{"formula": "TaMoC2", "sg": "P-6m2", "case": "superlattice with 2/2 periodicity", "xc": "r2SCAN", "volume per atom [A^3/atom]": 10.9}
{"formula": "MgCdScN", "sg": "P2/m", "case": "3 + 3 superlattice", "xc": "HSE06", "volume per atom [A^3/atom]": 18.1}
{"formula": "C15 TiCo2", "sg": "Fd-3m", "xc": "r2SCAN", "volume per atom [A^3/atom]": 11.9, "measured": "volume 12.55 Å³/atom (diffraction)"}
{"formula": "ZrWSe4", "sg": "R3m", "case": "superlattice with 1/1 periodicity", "xc": "r²SCAN+rVV10", "volume per atom [A^3/atom]": 22.8}
{"formula": "ZrScAl", "sg": "P3m1", "case": "superlattice with 4/4 periodicity", "xc": "LDA", "volume per atom [A^3/atom]": 19.6}
{"formula": "FeCoZnSi", "sg": "P4/mmm", "case": "superlattice with 1/1 periodicity", "xc": "PBEsol", "volume per atom [A^3/atom]": 10.8}
{"formula": "Hf2TeSe", "sg": "Pmc21", "xc": "MACE-MPA-0 (machine-learned potential)", "remark": "doubtful: it relaxed to a cell whose proportions differ from the given one's by over 8%", "volume per atom [A^3/atom]": 22.0}
{"formula": "La2ZnCdSi2", "sg": "Pc", "case": "superlattice with 2/2 periodicity", "xc": "PBEsol", "volume per atom [A^3/atom]": 23.0}